Computed values

tetragonal CaNa₂OF₂ (P4/mmm, No. 123), ε_[001] = +0.5%, uniaxial by PBE → mean transverse strain -0.133 %
cubic ZnSe (Fm3̄m, No. 225) by r2SCAN → density 6.376 g/cm³, mean distance to the nearest neighbour 2.659 Å, lattice constant a 5.318 Å, mean distance from the Se site to its 6 nearest neighbours 2.659 Å; vs observed: ZnSe (F-43m): density = 5.27 g/cm³ (300 K)
inverse perovskite InSc₃N, (001) biaxial strain, ε∥ = -4.5%, ε⊥ = 0 by PBE → density of states within about 0.2 eV of the Fermi level 0.419 states/eV per atom, energy relative to the unstrained cell 69.00 meV/atom, mean in-plane stress, positive in tension -15.54 GPa
hexagonal Hg₅Ca (P6/mmm, No. 191) by PBEsol (remark: without LO-TO splitting) → highest zone-center phonon 157 cm⁻¹
hexagonal ZnSnS₂ (P6̄m2, No. 187) by rev-vdW-DF2 → lattice constant a 3.840 Å, lattice constant c 17.49 Å, density 3.692 g/cm³, mean distance to the nearest neighbour 2.428 Å
trigonal GaSc₂N₃ (P3̄m1, No. 164), fixed Sc₂AlN₃ cell by PBE → lowest optical phonon at the zone centre (negative if imaginary) 124.8 cm⁻¹
CaPbO2 (Pmma) by PBE (remark: doubtful: it includes the strain energy of another functional's geometry) → formation energy -1.88 eV per atom
monoclinic Sn₂NiPd (P2₁/m, No. 11) by PBE → calculated band gap 0.00 eV
orthorhombic CeNO₄ (Cmcm, No. 63), ε_[100] = +3%, uniaxial by PBE → lattice constant a 5.444 Å, lattice constant b 9.029 Å, lattice constant c 8.443 Å, density 3.491 g/cm³, mean distance to the nearest neighbour 1.566 Å, shortest distance from N to its first shell of neighbours 1.290 Å
rutile SnO₂, (001) biaxial strain, ε = -1% by PBE0@PBE → calculated band gap 3.65 eV; vs observed: unstrained SnO2 (P42/mnm): band gap = 3.6 eV (300 K, optical)
orthorhombic ordered Ga₀.₅Al₀.₅P (Pmc2₁, No. 26) by PBEsol → electron effective mass 0.31 electron masses
orthorhombic WHfSbP (Imm2, No. 44) by PBEsol (remark: doubtful) → density of states within about 0.2 eV of the Fermi level 0.157 states/eV per atom
monoclinic Mo₂W₂S₃Se₅ (Cm, No. 8), (100) biaxial strain, ε = -1% by PBE+D3(BJ) → volume 18.5 Å³ per atom
tetragonal ordered Hf₀.₅Ti₀.₅N (P4/mmm, No. 123), (001) biaxial strain, ε = +3% by vdW-DF-cx → density of states within about 0.2 eV of the Fermi level 0.427 states/eV per atom, mean Fermi velocity 7.128 10⁵ m/s, mean in-plane stress, positive in tension 16.56 GPa
hexagonal ReWS₂Se₂ (P6̄m2, No. 187) by PBE+D3(BJ) → density of states at the Fermi level 0.337 states/eV per atom, spin polarisation near the Fermi level -12.89 %, largest spin moment on one atom 0.394 μB
monoclinic double perovskite CoPb₂TeO₆ (P2₁/c, No. 14) by PBE+U → volume 13.3 Å³ per atom; vs observed: CoPb2TeO6 (Fm-3m): volume = 12.82 Å³/atom (diffraction)